Bi1 Li3 Pd4 (I4/mmm); r²SCAN; calculated band-gap energy 0.00 eV
O6 Sc1 V2 (Pnc2); r2SCAN+U; B_0 170 GPa
Li1 Mn4 N4 (I4/m); r2SCAN+DMFT at 600 K, paramagnetic; largest DMFT instantaneous local moment m_inst along the spin quantisation axis 2.59 Bohr magnetons; energy gap from paramagnetic DMFT 0.0 eV
Co1 F6 Mg1 (C2/m); r2SCAN+U; cell volume per atom 11.9 Å³/atom
Ag4(SO4)Te (P213), (110) surface; r²SCAN; γ_surf 0.47 J m-2
TiCr2Ni9 (P4/mmm); GGA-PBEsol; elastic shear modulus 114 GPa; tensile modulus 293 GPa
FeNi2B (Pnma); r²SCAN; cell volume per atom 9.5 Å³/atom
Cu(CO₃)(OH) (P6₃/m); r2SCAN+rVV10; calculated band-gap energy 0.43 eV
Cr23C6-type Fe₂₃B₆(100) slab (Fm3̄m); r²SCAN; γ_surf 2.71 J m-2
B3 Fe1 Ir10 (Fm3̄m); r²SCAN; elastic shear modulus 81 GPa; tensile modulus 225 GPa
ordered Mg₀.₅Hg₀.₂₅Zn₀.₂₅S (I4̄2m); r²SCAN; ρ 4.07 g/cm^3; signed distance to the hull of all other phases (positive above) 29 meV/atom; E_coh 3.26 eV/atom
D019 Fe3Sn (P63/mmc); r²SCAN; largest atomic magnetic moment 2.78 Bohr magnetons; magnetization 1.64 T; absolute DOS spin polarization at E_F 31.8 %; lowest energy among non-FM spin configurations, referenced to FM 49 meV per magnetic atom; vs experimental value: ordered moment = 2.27 μB (single crystal, for Fe, 2 K, SQUID saturation magnetisation per Fe), saturation magnetisation = 1.48 T (300 K)
Cr3 Rb1 S5(312̄) slab (C2/m); r²SCAN; γ_surf 0.73 J m-2
Ni1 O4 Sb2 (P4₂/mbc); r2SCAN+U; ρ 5.75 g/cm^3; signed distance to the hull of all other phases (positive above) -28 meV/atom
C11b MoGe₂; PBEsol+DMFT at 600 K with a fixed double counting; relative DMFT spectral weight of the magnetic ions at the poorer gap edge (taken as 0 for no gap or a gap set by a wide band) 0.00 %
Br8 Cs2 Sr3 (C2/m); r2SCAN+rVV10; cell volume per atom 44.3 Å³/atom
Y2MnFeO6 (P21/c); r2SCAN+U; largest atomic magnetic moment 3.89 Bohr magnetons; magnetization 0.00 T; lowest energy among non-FM spin configurations, referenced to FM -80 meV per magnetic atom
Au4 Mg1 Pd4(411) slab (I4/mmm); r²SCAN; vacuum work function 4.90 eV
B2 LiTl; ab initio molecular dynamics (r2SCAN, at a learned potential's melting point) (remark: with its light atoms made heavier); liquid-phase diffusion constant ⟨D⟩ averaged over all atoms at the computed melting point, from DFT-MD 1.2 10⁻⁵ cm²/s
B1 Ta1(130) slab (Cmcm); GGA-PBEsol; γ_surf 3.85 J m-2
Ba1 Bi2 In1 Li1 (I4̄m2); r2SCAN+rVV10; cell volume per atom 31.5 Å³/atom
Ca2 Fe1 O6 Pd1 (P2₁/c); r²SCAN; largest atomic magnetic moment 2.91 Bohr magnetons; magnetization 0.00 T; lowest energy among non-FM spin configurations, referenced to FM -13 meV per magnetic atom
Ba2 O5 Se1 (Pnma); derived from r2SCAN and from diffusion Monte Carlo on cohesion (with LDA's fixed nodes); E_coh/V (DMC) 0.291 eV/Å³
GdZrF7 (P21); r2SCAN+rVV10; B_0 30 GPa
Hf3Cu4 (I4/mmm); the RPA on the bulk modulus (on r2SCAN's orbitals); random phase approximation (RPA) bulk modulus B 143 GPa
Cu2 Ga1 La1 Zn1 (P4/nmm), nonmagnetic calculation; r²SCAN; cell volume per atom 18.2 Å³/atom
Ge8Te7Se (R3m); r2SCAN+rVV10; net magnetic moment μ 0.00 μB/atom
Mg1 Rh1 Sb1 (F4̄3m); GGA-PBEsol; formation energy -0.50 eV/atom
Ga3 Mn2 (P3̄m1); r²SCAN; B_0 78 GPa
LaPd3S4 (Pm-3n); a calculation of the electrons' pair interaction (RPA screening on LDA's bands); Coulomb parameter μ 0.37
As1 Ba1 Na1(202̄1) slab (P6̄2m); r²SCAN; γ_surf 0.62 J m-2
Al5 Ni1 Y1 (Cmcm); r²SCAN; B_0 81 GPa